Simulation summary

CdHgTe2 (Pmc21); PBEsol; volume: 34.4 Å^3/atom
Cd6Te7Zn (R3m, #160); r2SCAN; volume: 34.3 Å^3/atom
Bi2Se2IBr (Pm), +0.8% uniaxial strain along [001]; rVV10; volume: 34.4 Å^3/atom
trigonal BaSi2 (P-3m1), +0.75% biaxial strain in the (0001) plane; HSEsol; volume: 24.9 Å^3/atom; vs observed: unstrained BaSi2 (P-3m1): volume = 25.20 Å³/atom (diffraction)
AlCOSc (R-3m, #166); LDA; volume: 11.3 Å^3/atom; vs observed: volume = 11.55 Å³/atom (293 K, diffraction)
GaNbO4 (Cmcm, #63); MACE-MPA-0 (machine-learned potential); volume: 13.4 Å^3/atom; vs observed: GaNbO4 (C2): volume = 12.59 Å³/atom (diffraction)
SrMgIn3 (I-4m2); r2SCAN; volume: 27.9 Å^3/atom
orthorhombic SSn (Pnma, #62), -2.4% biaxial strain in the (010) plane; MACE-MPA-0 (machine-learned potential); volume: 25.3 Å^3/atom; vs observed: unstrained SSn (Pnma): volume = 24.54 Å³/atom (diffraction)
CuLu2O4 (Cmce, #64); MACE-MPA-0 (machine-learned potential); volume: 11.9 Å^3/atom
BaPdSnSi2 (I4mm); optB88-vdW; volume: 23.5 Å^3/atom
RhAs (P63/mmc); r²SCAN+SOC; volume: 16.1 Å^3/atom; vs observed: RhAs (Pnma): volume = 15.09 Å³/atom (diffraction)
Au (Fm-3m, #225), -3% uniaxial strain along [001]; WC (remark: doubtful: the k-mesh, or the interpolation on it, may be too coarse); volume: 17.1 Å^3/atom; vs observed: unstrained Au (Fm-3m): volume = 16.96 Å³/atom (diffraction)